Computed values

According to r2SCAN+D3(BJ)-ATM, trigonal Ga6PAs5 in P3m1 has an average volume per atom of 22.1 Å³ per atom.
At the DFT (LDA) level, orthorhombic ordered Sr0.5Ca0.5PdO3 in Amm2 shows an average volume per atom of 11.2 Å³ per atom.
At the WC level, KTaO3 in Pm-3m (+1.5% biaxial strain in the (110) plane) shows an average volume per atom of 12.9 Å³ per atom. Experimentally, unstrained KTaO3 (Pm-3m) has a volume of 12.69 Å³/atom (298 K, diffraction).
At the r2SCAN+D3(BJ) level, ZnAsSe2S in P-1 shows an average volume per atom of 22.6 Å³ per atom.
According to DFT-r2SCAN, orthorhombic CuLi4NBrCl in Imm2 has an average volume per atom of 16.4 Å³ per atom.
At the DFT-HSE06 level, orthorhombic intermetallic NbRh2 in Cmcm shows an average volume per atom of 14.8 Å³ per atom.
At the DFT-PBEsol level, SrNbOsGa in F-43m shows an average volume per atom of 17.8 Å³ per atom.
According to MS0, tetragonal Fr2AsIBr4 in I4mm has an average volume per atom of 44.2 Å³ per atom.
At the DFT-r2SCAN level, trigonal Al6As5Sb in P3m1 shows an average volume per atom of 23.9 Å³ per atom.
According to WC, BaS2 in Immm has an average volume per atom of 29.0 Å³ per atom. When BaS2 (C2/c) is measured, the volume is 29.04 Å³/atom (diffraction).
At the DFT-PBEsol level, cubic Na3Sb in Fm-3m (+2.25% biaxial strain in the (001) plane) shows an average volume per atom of 26.2 Å³ per atom. Experimentally, unstrained Na3Sb (P63/mmc) has a volume of 29.48 Å³/atom (diffraction).
According to r2SCAN+rVV10, tetragonal intermetallic V2In in I4/mmm has an average volume per atom of 15.7 Å³ per atom.
According to DFT-PBEsol, tetragonal intermetallic TaPt3 in P4/mmm has an average volume per atom of 15.5 Å³ per atom. In experiments on TaPt3 (Pmmn), the volume is 15.39 Å³/atom (diffraction).
According to r2SCAN+D3(BJ)-ATM, Au2SnGeAs2 in P1 has an average volume per atom of 23.1 Å³ per atom.
According to DFT-PBEsol, greenockite (CdS) (-1% uniaxial strain along [11-20]) has an average volume per atom of 24.7 Å³ per atom. When unstrained CdS (P63mc) is measured, the volume is 25.12 Å³/atom (diffraction).
At the HISS level, hexagonal YAgP (yttrium silver phosphide) in P-6m2 shows an average volume per atom of 20.0 Å³ per atom.
At the DFT-r2SCAN level, orthorhombic TiCdCu2S2Se2 in Fmm2 shows an average volume per atom of 21.6 Å³ per atom.
At the DFT-PBEsol level, orthorhombic LaGeN2F in Cmcm (-1.6% uniaxial strain along [100]) shows an average volume per atom of 15.1 Å³ per atom.
According to DFT-PBEsol, CsRbGeBr2Cl2 in I4mm has an average volume per atom of 34.9 Å³ per atom.
At the DFT-r2SCAN level, cubic intermetallic MnCo2Sn in Fm-3m (+1.5% biaxial strain in the (001) plane) shows an average volume per atom of 13.4 Å³ per atom. Experimentally, unstrained MnCo2Sn (Fm-3m) has a volume of 13.57 Å³/atom (diffraction).
According to DFT-HSE06, monoclinic BiAg2SbSe4 in P2/m has an average volume per atom of 24.4 Å³ per atom.
According to r2SCAN+rVV10, orthorhombic intermetallic WRuCoNi in Pmmm (+2% biaxial strain in the (001) plane) has an average volume per atom of 12.6 Å³ per atom.
According to DFT-PBEsol, CsTlSe in C2/m has an average volume per atom of 39.9 Å³ per atom.
At the GAM level, rhombohedral Ba3Sc4O9 (barium scandium oxide) in R-3 shows an average volume per atom of 15.0 Å³ per atom.
According to MACE-MPA-0 (machine-learned potential), NbZnIn2 in P4/mmm has an average volume per atom of 18.8 Å³ per atom.
At the DFT-PBEsol level, ScTiP2 in I41/amd shows an average volume per atom of 16.4 Å³ per atom.
At the r2SCAN+SOC level, orthorhombic intermetallic ZnZr3 in Pmm2 shows an average volume per atom of 21.0 Å³ per atom.
According to MACE-MPA-0 (machine-learned potential), orthorhombic Sr2IrCuN2 (strontium iridium copper nitride) in Pmmm has an average volume per atom of 18.4 Å³ per atom.
According to HSE06+D3(BJ), orthorhombic AuF2 (gold fluoride) in Cmce (+1% uniaxial strain along [001]) has an average volume per atom of 16.1 Å³ per atom.
According to DFT (LDA), cubic intermetallic LaScAl2 in Fm-3m has an average volume per atom of 22.1 Å³ per atom.
At the optB88-vdW level, tetragonal LaZrAs (lanthanum zirconium arsenide) in P4/nmm shows an average volume per atom of 25.1 Å³ per atom.
According to r2SCAN+rVV10, monoclinic ordered W0.5Mo0.5Te1.75Se0.25 in Pm has an average volume per atom of 25.2 Å³ per atom.